DFT results

Q: What does M06-2X give for Cs2Sn2Cl5I in Amm2 ((001) in-plane biaxial strain of +2%)?
A: The calculated band gap Eg is 4.36 eV.

Task: estimate the HSE12s+SOC result for LaZn2AlGe in Imm2.
Answer: calculated band gap Eg 0.00 eV

Task: estimate the mTASK result for Re2FeAl in Pmmm.
Answer: calculated band gap Eg 0.00 eV

Q: What does DFT-HSE06 give for Au3Zn in P-6m2?
A: The calculated band gap Eg is 0.00 eV.

Task: estimate the DFT-HSE06 result for Ge5SSe2Te2 in R3m ((0001) in-plane biaxial strain of +2%).
Answer: calculated band gap Eg 0.69 eV

Q: What does DD-r2SCANH give for LaVO4 in P2/c (on the lattice of LaTaO4)?
A: The calculated band gap Eg is 4.01 eV.
As measured, unstrained LaVO4 (monoclinic monazite, P21/c) has a band gap of 3.5 eV (powder).

Task: estimate the DFT-HSE06 result for CaIn2PbBr6 in R3 (uniaxial strain ε = +3% along [0001]).
Answer: calculated band gap Eg 3.82 eV

Task: estimate the DFT-HSE06 result for CdHgZn4S4Se2 in Cm.
Answer: calculated band gap Eg 1.85 eV

Q: What does r2SCAN+SOC give for CaPb4Se3S2 in Cm?
A: The calculated band gap Eg is 0.82 eV.

Q: What does DFT-HSE06 give for Ca2SnO4 in Pbam (-3% biaxial strain in the (001) plane)?
A: The calculated band gap Eg is 4.54 eV.
When unstrained Ca2SnO4 (Pbam) is measured, the band gap is 5.05 eV.

Task: estimate the DFT (LDA) result for Ca3Hg2P4 in C2/m (on the lattice of Ca3Zn2P4).
Answer: calculated band gap Eg 0.00 eV

Q: What does HSE06+D3(BJ) give for PoS2 in P-1?
A: The calculated band gap Eg is 1.49 eV.